Simulation summary

crystal  symmetry  system  experiment  theory  remark  calculated energy gap [eV]
hexagonal molybdenum disilicide  -  -  -  HSE06  -  0.56
Sr2ZrNbO6  P4/mmm, no. 123  at 4 GPa  -  LAK  -  0.00
LiScCoH5  P4/nmm  -3% biaxial strain in the (001) plane  -  HSE06  doubtful: the step to a band edge, which was taken from another method's bands, may not hold here  1.41
2H delafossite copper gallium oxide  -  -  CuGaO2 (phase not stated): optical gap 3.6 eV (direct absorption edge, at F and L points)  GW (G0W0@PBEsol)  -  2.08
HfZrTi2Te8  P2/m  -  -  r²SCAN+D3(BJ)  -  0.00
tetragonal zirconium oxysulfide  -  +1% biaxial strain in the (001) plane  -  GW (G0W0@PBE)  -  1.88
Co3PdPt2  P3m1, no. 156  -  -  PBE  -  0.00
silicon tetrabromide (SiBr4)  P21/c, no. 14  +1.5% uniaxial strain along [001], other dimensions held  -  HSE06  -  5.31
La4PdZnO8  C2/m  -  -  HSE06  -  2.03
SnSi4Ge5  R3m, no. 160  +1% biaxial strain in the (0001) plane  -  GFN1-xTB (tight binding)  -  0.15
Ga3AlP3As  Cm, no. 8  -3% uniaxial strain along [010]  -  HSE06@PBE  -  1.77
BrF3  Cmc21  +2% uniaxial strain along [001]  -  HSE06@PBE  -  3.96
monoclinic strontium zinc tungstate  -  +0.75% uniaxial strain along [010]  -  HSE06@PBE  -  4.98
GaAl2P2As  Imm2, no. 44  -  -  PBE  -  1.49
Mg2TiGeO6  R3  -  -  HSE06  -  5.09
GeSi5  P3m1, no. 156  -  -  GW (G0W0@PBE)  -  0.95
AlTaCSi  R3m  on the lattice of HfTaCSi  -  SCAN  -  0.00
SiGe  P-6m2, no. 187  -0.5% biaxial strain in the (10-10) plane  Si0.5Ge0.5 (alloy, amorphous): optical gap 1.43 eV (film, hydrogenated a-Si,Ge:H, about 50 at.% Ge, magnetron sputtered, Tauc plot)  GW (G0W0@PBE)  -  0.78
wurtzite gallium arsenide  P63mc, no. 186  -  GaAs (phase not stated): band gap 1.4 eV (direct, absorption edge)  RPBE  doubtful: the gap is so narrow that the bands may be crossed or inverted  0.06
HfWCN  R3m, no. 160  -  -  PBE  -  0.00
Ru3Ir2Co  P-3m1, no. 164  -0.75% uniaxial strain along [0001]  -  PBE  -  0.00
Ga2SbAs  P-4m2, no. 115  +1.12% shear strain between [100] and [001]  unstrained GaAs0.5Sb0.5 (alloy, F-43m): band gap 0.81 eV  HSE06@PBE  -  0.87
tetragonal zirconia  -  -3% biaxial strain in the (100) plane  unstrained ZrO2 (tetragonal, P42/nmc): band gap 5.8 eV  GW (G0W0@PBE)  -  5.31
GaAl3O6  R3, no. 146  -  GaAl3O6 (alloy, R-3c): band gap 7.88 eV (film, XPS energy-loss onset)  PBE0@PBE  -  7.05